DFT results

Task: estimate the PBE0@PBE result for BeCd4Zn3Te8 in Pm (+1% biaxial strain in the (100) plane).
Answer: computed lowest direct bandgap 2.624 eV

Q: What does PBE+D3(BJ) give for W4S5Se3 in Pm (Pm order with 45% unlike pairs)?
A: The V/N is 18 Å³/atom.

Task: estimate the LDA result for Nb3AsP2 in Cm (+2% biaxial strain in the (010) plane) (remark: doubtful: the average over energy may be far from the value at the Fermi level itself, and can even change the other way).
Answer: DOS near E_F (about ±0.4 eV) 0.327 states/eV per atom

Q: What does PBE0 give for half-Heusler HfNiSi?
A: The computed lowest direct bandgap is 2.262 eV.

Task: estimate the SevenNet-0 (machine-learned potential) result for wurtzite GaN.
Answer: V/N 12 Å³/atom
As measured, it has a volume of 11.52 Å³/atom (diffraction).

Task: estimate the GFN1-xTB (tight binding) result for Al4SbAs3 in P-43m (+2.25% biaxial strain in the (001) plane, other dimensions held).
Answer: strain energy E_s 9.896 meV atom⁻¹ and mean in-plane stress (negative in compression) 2.829 GPa

Q: What does PBE give for CuZnO2 in Pmc21?
A: The DOS near E_F (about ±0.2 eV) is 0.731 states/eV per atom, the spin polarisation of the electronic states near the Fermi level is -70.92 % and the largest single-site spin moment (m_max) is 0.565 μ_B.

Q: What does PBEsol give for InGaSeTe in Ima2?
A: The V/N is 27 Å³/atom.

Q: What does PET-OMat-S (machine-learned potential) give for AuCuSb in P4/nmm?
A: The V/N is 19 Å³/atom.

Task: estimate the PET-OMat-S (machine-learned potential) result for Nb3V3Fe2 in R3m.
Answer: Voigt–Reuss–Hill shear modulus 60.83 GPa, Young's modulus (Voigt–Reuss–Hill average) 164.5 GPa, elastic stiffness coefficient c11 261.3 GPa, elastic stiffness coefficient c12 140.2 GPa, elastic stiffness coefficient c13 155.3 GPa and elastic stiffness coefficient c33 247.2 GPa

Task: estimate the PBE result for PbSc2ZrO6 in P2_1/c (remark: doubtful: it includes the strain energy of another functional's geometry).
Answer: ΔE_f -2.8 eV atom⁻¹

Task: estimate the r²SCAN result for Lu2FeCoC2 in Pmmm.
Answer: total magnetic moment per atom 0.4 μ_B/atom

Q: What does PBEsol give for Li2SnN2 in P-3m1 (+1.5% uniaxial strain along [0001])?
A: The unit-cell parameter a is 3.251 Å, the c-axis lattice parameter is 5.522 Å, the density is 5.277 g/cm³, the avg. NN distance r_NN is 2.094 Å, the shortest center-to-vertex distance in the N coordination polyhedron is 2.055 Å and the distance from N to its farthest first-shell neighbor is 2.251 Å.

Task: estimate the PBEsol result for bcc Ti (remark: doubtful: the cell is unstable against strain in DFT).
Answer: elastic stiffness coefficient c11 100.9 GPa, elastic stiffness coefficient c12 119.2 GPa and elastic stiffness coefficient c44 39.49 GPa

Q: What does PBEsol give for SrHfP2 in R-3m (at 2 GPa)?
A: The DOS near E_F (about ±0.2 eV) is 0.157 states/eV per atom and the average v_F is 6.144 10⁵ m/s.

Q: What does SevenNet-l3i5 (machine-learned potential) give for CsPbIBr2 in P4/mmm?
A: The lowest zone-centre optic mode frequency (negative when imaginary) is 13.81 cm^-1.

Q: What does MACE-MPA-0 (machine-learned potential) give for Ba2ZrTiO6 in P4/mmm (+1.5% uniaxial strain along [110])?
A: The V/N is 14 Å³/atom.

Task: estimate the MACE-MPA-0+D3(BJ) (machine-learned potential) result for Al4S3Se3 in P2/m (-0.75% uniaxial strain along [100]).
Answer: V/N 20 Å³/atom

Task: estimate the LDA result for cubic antiperovskite Li3OCl (+2.25% biaxial strain in the (111) plane).
Answer: mean high-frequency relative permittivity 3.225

Task: estimate the PBE result for MgGeN2 in P3m1 (+1% biaxial strain in the (0001) plane).
Answer: V/N 13 Å³/atom

Task: estimate the MACE-MPA-0 (machine-learned potential) result for AuScGa2 in Fm-3m.
Answer: lowest zone-centre optic mode frequency (negative when imaginary) 37.90 cm^-1

Q: What does PBEsol+D3 give for SnSi4C5 in I-4m2?
A: The ΔE_f is 0.0 eV atom⁻¹.

Q: What does r²SCAN give for L1₂-ordered AgPt3 (-4.5% uniaxial strain along [001], other dimensions held)?
A: The avg. NN distance r_NN is 2.746 Å, the shortest center-to-vertex distance in the Ag coordination polyhedron is 2.746 Å and the distance from Ag to its farthest first-shell neighbor is 2.809 Å.

Q: What does GFN1-xTB (tight binding) give for monoclinic TiO (+1% biaxial strain in the (001) plane) (remark: doubtful: it relaxed to a cell whose proportions differ from the given one's by over 8%)?
A: The computed energy gap is 0.0 eV.

Q: What does PBE give for W6Mn6B in Fd-3m?
A: The unit-cell parameter a is 11.03 Å.

Task: estimate the GW (G0W0@PBE) result for cubic perovskite BaTiO3 (+3% biaxial strain in the (110) plane, other dimensions held).
Answer: computed energy gap 2.7 eV
When unstrained BaTiO3 (Pm-3m) is measured, the band gap is 3.41 eV (thermal gap from high-temperature equilibrium conductivity (above 600 C), conductivity minimum vs PO2).

Task: estimate the PET-OMat-S (machine-learned potential) result for YInAlN3 in P4mm.
Answer: lowest zone-centre optic mode frequency (negative when imaginary) -306.3 cm^-1

Task: estimate the PET-MAD-S 1.6 (machine-learned potential) result for TaPdGe in P4/nmm.
Answer: Voigt–Reuss–Hill shear modulus 19.62 GPa, Young's modulus (Voigt–Reuss–Hill average) 56.45 GPa, elastic stiffness coefficient c11 167.3 GPa, elastic stiffness coefficient c12 155.7 GPa, elastic stiffness coefficient c13 109.3 GPa and elastic stiffness coefficient c33 316.9 GPa

Q: What does r²SCAN give for InScO3 in P3m1 (on the lattice of LuScO3)?
A: The conduction-band effective mass is 0.37 m_e.

Task: estimate the PBEsol result for rock-salt PbSe in Fm-3m (-0.8% uniaxial strain along [110]).
Answer: strain energy E_s 0.329 meV atom⁻¹ and uniaxial stress (tension positive) -0.452 GPa

Task: estimate the PBE result for CdI2-type RhTe2 (remark: without LO-TO splitting).
Answer: highest phonon wavenumber at q = 0 (without LO–TO splitting) 181 cm^-1

Task: estimate the PET-OMAD-S (machine-learned potential) result for TiSO5 in Pnma.
Answer: V/N 14 Å³/atom
In experiments on it, the volume is 12.95 Å³/atom (298 K, diffraction).